Formula; Symmetry; Theory; Remark; Volume per atom [Å³ per atom]; measured
CaLaS2; P4/mmm; DFT (PBEsol); -; 23.6; -
Cd2ZnS2Te; Cm; DFT (PBEsol); -; 25.4; -
AgZn4; I4/mmm; DFT (PBEsol); -; 14.5; -
Ta3C2; R-3c; DFT (PBEsol); -; 12.6; -
PbO; Fm-3m; SevenNet-0 (machine-learned potential); -; 18.4; PbO (P4/nmm): volume 19.68 Å³/atom (77 K, diffraction)
CoAg3Cu2; P3m1; r2SCAN meta-GGA; -; 14.5; -
Cd3Hg2S2Te3; R3m; r2SCAN meta-GGA; -; 31.3; -
Sc6Ga2N; Fm-3m; DFT (PBEsol); -; 18.2; -
Mg5CdSe6; C2/m; DFT (PBEsol); -; 20.6; -
Cd6TeS4Se; Cm; r2SCAN meta-GGA; -; 27.5; -
PbZn3SSe3; Pmm2; HSE06 hybrid DFT; -; 25.6; -
CrFe2Pd8; C2/m; DFT (PBEsol); not the ground state; 14.0; -
Al5GaSe6; Cm; HSE06+D3; -; 25.2; -
Cu4Al3GaO8; C2/m; r2SCAN meta-GGA; -; 10.2; -
Bi3As5Te6; Pm; DFT (PBEsol); -; 28.2; -
Rb2SnZn2Te4; C2/m; r2SCAN meta-GGA; -; 34.5; -
K3WS4; I-43m; MACE-MPA-0 (machine-learned potential); -; 30.3; -
Ca3Zn3Cd; Imm2; DFT (PBEsol); -; 24.4; -
Y4ScAs5; I4/m; DFT (PBEsol); -; 23.0; -
YAsO; Imm2; DFT (PBEsol); -; 17.9; -
ZnN6; C2; SOGGA; -; 14.0; -
CsF2; I4/mmm; r²SCAN+SOC; -; 21.0; -
Cs3Cl2Br; P-3m1; DFT (PBEsol); -; 42.8; -
La4IrRh3Au2; Cm; MACE-MPA-0 (machine-learned potential); -; 23.6; -
KAgO2; Cmcm; AM05; -; 19.5; -
ThZn4; I4/mmm; r2SCAN meta-GGA; -; 18.5; volume 18.91 Å³/atom (diffraction)
ZrCuGa; P-6m2; MACE-MPA-0 (machine-learned potential); -; 16.7; -
W5Cr; C2/m; MACE-MPA-0 (machine-learned potential); -; 15.4; -
TiRuIr2O8; Imm2; MACE-MPA-0 (machine-learned potential); -; 11.0; -
LaAlSi2; P-3m1; PET-MAD-S 1.6 (machine-learned potential); -; 21.8; volume 21.80 Å³/atom (diffraction)
ZrTi2Nb3Ni9; P1; r2SCAN meta-GGA; -; 13.4; -
Zr4HF3; I-42m; r2SCAN meta-GGA; -; 15.4; -